At the SevenNet-0 (machine-learned potential) level, Zn4SSeTe2 (space group Pm) shows an E_form of -0.58 eV/atom.
At the PBE+D3(BJ) level, α-cristobalite SiO2 (space group P4_12_12) (remark: doubtful: it includes the strain energy of another functional's geometry) shows an E_form of -2.78 eV/atom. Measurements on it find a formation enthalpy of -3.138 eV/atom (298 K).
According to LAK, wurtzite InN (space group P6_3mc) (+1.5% uniaxial strain along [1-100]) has a volume per atom of 16.3 A^3/atom. Measurements on unstrained InN (P63mc) find a volume of 15.39 Å³/atom (diffraction).
According to PET-OMat-S (machine-learned potential), WGeSi (space group Cm) (+1% biaxial strain in the (001) plane) has a volume per atom of 14.8 A^3/atom.